Formula & Space group & Case & lab value & Method & Remark & Result \\
\hline
ZrRh2Ag & P4/mmm & - & - & SCAN & doubtful: it includes the strain energy of another functional's geometry & E_f -0.55 eV atom⁻¹ \\
Ga₄As₂BiP & I-4 & - & - & LDA & - & E_f -0.21 eV atom⁻¹ \\
BaCu₃O₄ & Cmmm & under uniaxial strain of +1.5% in the [001] direction & - & PBEsol & - & lowest optical-branch frequency at the BZ center (negative for an imaginary mode) 100.8 1/cm \\
HfTaNbAu & I4/mmm & - & - & PBEsol & - & E_f -0.19 eV atom⁻¹ \\
distrontium cuprate (Sr₂CuO₃) & Immm & (010) biaxial strain, ε = -1% & - & r2SCAN & - & lowest optical-branch frequency at the BZ center (negative for an imaginary mode) 122.2 1/cm \\
Ba₂Ca₃Ge & R-3m & - & - & HSE06 & - & G_VRH 6.40 GPa; modulus of elasticity (Hill average) 17.10 GPa; elastic stiffness coefficient c11 25.14 GPa; elastic stiffness coefficient c12 15.81 GPa; elastic stiffness coefficient c13 10.23 GPa; elastic stiffness coefficient c33 33.39 GPa \\
ScSbSe3 & P21/m & - & - & r2SCAN+D3(BJ) & - & shortest Sc–neighbor distance in the first coordination shell 2.700 Å; longest Sc bond length in the first coordination shell 2.806 Å \\
Y2GeC & R-3m & - & - & LDA & - & E_f -0.51 eV atom⁻¹ \\
antiperovskite Sc₃InN & - & under uniaxial strain of -2% in the [111] direction & - & LDA & without LO-TO splitting & top zone-centre optical mode 524 1/cm \\
BaInAlGe₂ & P3m1 & - & - & rev-vdW-DF2 & - & mean atomic volume 27.7 Å³/atom \\
ScAg₂In₄ & P4/mmm & - & - & r2SCAN & - & density of states within about 0.2 eV of the Fermi energy 0.375 states/eV per atom \\
V₂O & P-3m1 & - & - & HSE06 & - & lowest optical-branch frequency at the BZ center (negative for an imaginary mode) 46.46 1/cm \\
ZrSi2-type hafnium digermanide & - & (010) biaxial strain, ε = -3% & - & PBEsol & - & lowest optical-branch frequency at the BZ center (negative for an imaginary mode) 83.61 1/cm \\
AuZn₅ & P-62m & at 10 GPa & - & PET-OMAD-S (machine-learned potential) & without LO-TO splitting & top zone-centre optical mode 247 1/cm \\
Al2Ge & P-3m1 & - & - & LDA & without LO-TO splitting & top zone-centre optical mode 242 1/cm \\
calcium metaniobate (CaNb₂O₆) & C2/m & - & CaNb2O6 (Pbcn): highest zone-centre phonon = 904 cm⁻¹ (powder, FT-Raman at room temperature) & BEEF-vdW & without LO-TO splitting & top zone-centre optical mode 836 1/cm \\
BaMgCu & P4/nmm & - & - & PBEsol & - & elastic stiffness coefficient c33 17.02 GPa; elastic stiffness coefficient c44 12.78 GPa; Voigt-Reuss-Hill Poisson ratio ν_VRH 0.255; polycrystalline longitudinal sound velocity 2.777 km/s; vt (polycrystal) 1.593 km/s; θD from the mean sound velocity 172.9 K \\
anticotunnite lithium oxide & - & [010] axis strained by +1%, remaining dimensions unchanged & - & r2SCAN & - & ⟨dNN⟩ 1.939 Å; shortest O–neighbor distance in the first coordination shell 1.934 Å; longest O bond length in the first coordination shell 2.079 Å \\
ZrAuBr₆ & P-1 & - & - & r2SCAN+D3(BJ) & - & density of states within about 0.2 eV of the Fermi energy 0.568 states/eV per atom \\
Sc₃InGa₂N₆ & Pmmm & cell parameters taken from Sc₃InAl₂N₆ & - & HSE06 & - & calculated lowest direct band-gap energy E_dir 1.962 eV \\
Y₆C₂NO₃ & C2/m & - & - & HSE06 & - & mean atomic volume 14.8 Å³/atom \\
InGa₃Al₂P₆ & Cm & - & - & HISS+SOC & - & calculated electronic band gap 2.40 eV \\
Sb₂S₂Se & R-3m & - & - & r2SCAN+D3(BJ) & - & E_f -0.27 eV atom⁻¹ \\
hexagonal cadmium selenide & - & - & volume = 28.05 Å³/atom (diffraction) & BEEF-vdW & - & mean atomic volume 30.6 Å³/atom \\